Computed values

With DFT-r2SCAN, we obtain for a slab cut parallel to the (100) plane of silver aluminum oxide AgAlO₂ (approximately 11 Å thick, with Na on the outermost Ag sites) an E_vac − E_CBM of 3.8 eV.
With GW (G0W0 from r²SCAN), we obtain for ruthenium replacing gallium in tetragonal GaAgS₂ (1 of 10 replaced) (remark: doubtful) a calculated widest DOS gap near the Fermi level EF of 0.547 eV and a calculated energy gap between occupied and unoccupied states of 0.547 eV. In the lab, undoped GaAgS2 (I-42d) shows a band gap of 2.73 eV.
With DFT-r2SCAN, we obtain for intermetallic Ru₂PtGa₃ (P4/mmm) a density of electronic states g(E) within roughly 0.4 eV on either side of the Fermi level of 0.443 states/eV per atom.
Calculations on neutral interstitial gold in intermetallic Pd₂Au₃In (Fddd) (36-site supercell, all Δμ = 0 relative to the elemental phases) with GAM (remark: doubtful: it includes the strain energy of another functional's geometry) yield an energy of formation of 6.3 eV.
With DFT-r2SCAN, we obtain for intermetallic Ta₂CuPtPd₁₂ (I4/mmm) a calculated density of 13.20 g/cc, an average nearest-neighbor distance ⟨dNN⟩ of 2.723 Å, an a of 7.866 Å, a c of 7.717 Å and an average distance between Ta and its 12 nearest neighbours of 2.752 Å.
Calculations on the (11-20) surface of BaPdInGa (R3m) (4.5 Å film) with DFT-HSE06 (remark: doubtful: it includes the strain energy of another functional's geometry) yield a surface energy per unit area of 0.6 J m-2.
Calculations on Ni substituting for Ir (4-fold site) in BaIr2Sn2 (Cmme) (1 in 12) with DFT-PBEsol yield a substitutional energy of 0.2 eV.
With r²SCAN+D3(BJ), we obtain for antifluorite Mg₂C a V/N of 13 Å3/atom.
With DFT-HSE06, we obtain for a (100)-oriented surface of intermetallic Hf₅In₂ (C2/m) (6.3 Å slab) a work function Φ of 3.4 eV.
With DFT-r2SCAN, we obtain for a (110)-oriented surface of intermetallic Hf₃TaRh₂ (P4/mmm) (6.9 Å slab) a density of electronic states g(E) within roughly 0.2 eV on either side of the Fermi level of 0.771 states/eV per atom.
With TASK, we obtain for P substituting for O (site 2 of 8) in Na3HS2O8 (P21/c) (1 in 32) a total spin moment per cell of 1.001 Bohr magnetons and a maximum site-projected spin moment of 0.440 Bohr magnetons.
Calculations on a (110)-oriented surface of β-TaNO (10.5 Å slab) with DFT (LDA) (remark: doubtful: it includes the strain energy of another functional's geometry) yield a surface energy per unit area of 2.2 J m-2.
Calculations on Bi₄Se₄TeS (C2/m) with r²SCAN+rVV10 yield a V/N of 30 Å3/atom.
Calculations on Sb substituting for Zn (site 2 of 2) in 4H-ZnS (P63mc) (6.25% Sb) with r²SCAN0 yield a calculated widest DOS gap near the Fermi level EF of 1.492 eV, a calculated energy gap between occupied and unoccupied states of 0.000 eV, a total spin moment per cell of 1 Bohr magnetons and a maximum site-projected spin moment of 0.316 Bohr magnetons. Experimentally, undoped ZnS (4H, P63mc) has a band gap of 3.85 eV.
Calculations on intermetallic Rh₃Pt₅ (I4/mmm) with DFT-r2SCAN yield a density of electronic states g(E) within roughly 0.4 eV on either side of the Fermi level of 1.539 states/eV per atom.
Calculations on the titanium antimonide TiSb (P2₁3) with MS2 yield a density of electronic states g(E) within roughly 0.4 eV on either side of the Fermi level of 0.582 states/eV per atom.